DFT results

compound; space group; case; functional; remark; result; lab value
Cu-Au-Sn compound CuAuSn₈; #21; -; DFT (PBEsol); -; density of electronic states g(E) within roughly 0.2 eV on either side of the Fermi level 0.441 states/eV per atom; -
Zn₂PF; #187; -; DFT-LDA; -; average volume per atom 15.8 Å³ per atom; -
cesium fluoride CsF; -; atomically thin sheet, on the lattice of TlF; vdW-DF-cx; doubtful; me* 0.62 m_e; -
tin rhenium sulfide SnReS₄; -; atomically thin sheet; DFT (PBEsol); -; vacuum work function 5.50 eV; -
rhodium phosphide Rh₂P; #225; -; DFT (PBEsol); -; "elastic modulus C44 55.63 GPa; Voigt-Reuss-Hill Poisson ratio ν_VRH 0.333; vL (polycrystal) 6.342 km s⁻¹; polycrystalline shear wave velocity 3.176 km s⁻¹; Debye temperature from elastic wave velocities 443.0 K"; -
Al₂NP; #156; -; DFT (PBEsol); doubtful; "elastic modulus C44 48.90 GPa; Voigt-Reuss-Hill Poisson ratio ν_VRH 0.350; Vickers hardness HV from an empirical formula 5.866 GPa; vL (polycrystal) 7.832 km s⁻¹; polycrystalline shear wave velocity 3.759 km s⁻¹; Debye temperature from elastic wave velocities 510.9 K"; -
iron cobalt boride Fe₃CoB₄; #6; -1.2% uniaxial strain along [010]; DFT (PBEsol); -; "longest center-to-vertex distance in the B coordination polyhedron 1.793 Å; average transverse strain 0.463 %"; -
sodium bismuth titanium oxide NaBiTi₂O₆; #99; +1.5% biaxial strain in the (001) plane; SevenNet-l3i5+D3(BJ) (machine-learned potential); -; "energy relative to the unstrained structure 2.194 meV/atom; half-trace of the in-plane stress tensor (compression negative) 2.058 GPa"; -
GeSi3; P3m1; -; DFT (PBEsol); -; lowest optical phonon frequency at Γ (imaginary shown as negative) 82.61 1/cm; -
sodium silver niobium oxide NaAgNb₂O₆; #146; -; DFT (PBEsol); doubtful; me* 0.91 m_e; -
Sn₃Ge₃N₈; #166; +2.25% biaxial strain in the (0001) plane; DFT (PBEsol); -; "cell length a 6.235 Å; c 14.98 Å; volumetric mass density 6.779 g/cm3; mean nearest-neighbour (NN) spacing 2.064 Å; minimum first-shell distance around Ge 2.042 Å; longest center-to-vertex distance in the Ge coordination polyhedron 2.089 Å"; -
tungsten selenide WSe₃; #221; -; RPBE; -; incompressibility 70 GPa; -
cubic InP; #216; -; DFT (r2SCAN); -; "VRH shear modulus G 34.58 GPa; Young's modulus E in the Hill approximation 88.83 GPa; elastic modulus C11 98.52 GPa; elastic modulus C12 53.75 GPa; elastic modulus C44 46.28 GPa"; shear modulus = 36.5 GPa (zincblende, isotropic polycrystal average), Young's modulus = 92 GPa (zincblende, single crystal, 300 K, any direction within (111) plane, derived from measured elastic constants, ultrasound velocity), C11 = 101.1 GPa (298 K), C12 = 56 GPa, C44 = 45.6 GPa (298 K)
Al₄PAsSb₂; #156; -; DFT (PBEsol); doubtful: the gap is so narrow that the bands may be inverted; hole effective mass (harmonic mean over directions) 0.259 m_e; -
Th₂Sb₂SeO; #11; at 3 GPa; DFT (r2SCAN); -; density of electronic states g(E) within roughly 0.4 eV on either side of the Fermi level 0.450 states/eV per atom; -
rock-salt ScN; Fm-3m; -; rVV10; -; average volume per atom 11.6 Å³ per atom; volume = 11.46 Å³/atom (diffraction)
magnesium zinc oxide MgZn₃O₄; #8; -; HSE06@PBE; -; calculated Eg^dir 3.003 eV; MgZn3O4 (alloy, P63mc): band gap = 3.83 eV (film, optical absorption)
Ba₂NF; #164; +4.5% biaxial strain in the (0001) plane, other dimensions held; DFT (PBE); -; "average ε∞ 5.676; n∞ (orientational average) 2.382; lowest optical phonon frequency at Γ (imaginary shown as negative) 10.98 1/cm"; -
ScInN2; P-6m2; +1.2% uniaxial strain along [0001]; PET-OMat-S (machine-learned potential); -; "energy relative to the unstrained structure 1.064 meV/atom; tension-positive uniaxial stress 1.931 GPa"; -
magnesium scandium hafnium oxide MgSc₂HfO₆; #44; -; SevenNet-l3i5+D3(BJ) (machine-learned potential); without LO-TO splitting; highest-frequency Γ mode without LO–TO splitting 686 1/cm; -
Sn2CGe; P3m1; -; MACE-MPA-0 (machine-learned potential); -; incompressibility 65 GPa; -
cubic PbTiO3; Pm-3m; -; DFT (PBEsol); doubtful; me* 0.65 m_e; -
Fe-Pd-Co compound FePdCo₂; #139; -; DFT (PBEsol); -; "density of electronic states g(E) within roughly 0.2 eV on either side of the Fermi level 0.971 states/eV per atom; mean carrier speed at the Fermi energy 3.211 10⁵ m/s; degree of spin polarisation around EF -69.23 %; maximum atom-resolved spin moment 2.709 μB"; -
CsSnI₂Br perovskite; #123; -; DFT (PBEsol); -; "cell length a 6.180 Å; c 5.752 Å; volumetric mass density 4.424 g/cm3; mean nearest-neighbour (NN) spacing 3.231 Å; minimum first-shell distance around I 3.090 Å; longest center-to-vertex distance in the I coordination polyhedron 3.090 Å"; -